Computed values

r²SCAN+rVV10 predicts that zirconium tantalum titanium silicide (ZrTaTi₂Si₄) in Pmmm, #47 (remark: doubtful: it includes the strain energy of another functional's geometry) has a formation energy from the elements of -0.46 eV per atom.

rSCAN predicts that yttrium scandium indium nitride (YSc₆InN₈) in C2/m, #12 has a formation energy from the elements of -1.87 eV per atom.

LAK predicts that MgScSi6 in P4/mmm (remark: doubtful: it includes the strain energy of another functional's geometry) has a formation energy from the elements of 0.27 eV per atom.

DFT (r2SCAN) predicts that NiAg₆ intermetallic in R-3m, #166 has a formation energy from the elements of 0.16 eV per atom.

BEEF-vdW predicts that Na2MgZrSeS3 in C2/m (C2/m order with 44% unlike pairs) (remark: doubtful: it includes the strain energy of another functional's geometry) has a formation energy from the elements of -1.46 eV per atom.

RPA@r²SCAN gives Al₂TaN₃O in Immm, #71 a formation energy from the elements of -0.55 eV per atom.

As measured, IrGa (Pm-3m) has a formation enthalpy of -86.6 kJ/mol, or -0.4488 eV/atom (298 K, direct synthesis calorimetry). hybrid DFT (HSE06) gives IrGa intermetallic in R-3m, #166 (remark: doubtful: it includes the strain energy of another functional's geometry) a formation energy from the elements of -0.39 eV per atom.

r²SCAN-L predicts that Te₄As₃PS₂ in Cm, #8 (remark: doubtful: it includes the strain energy of another functional's geometry) has a formation energy from the elements of 0.03 eV per atom.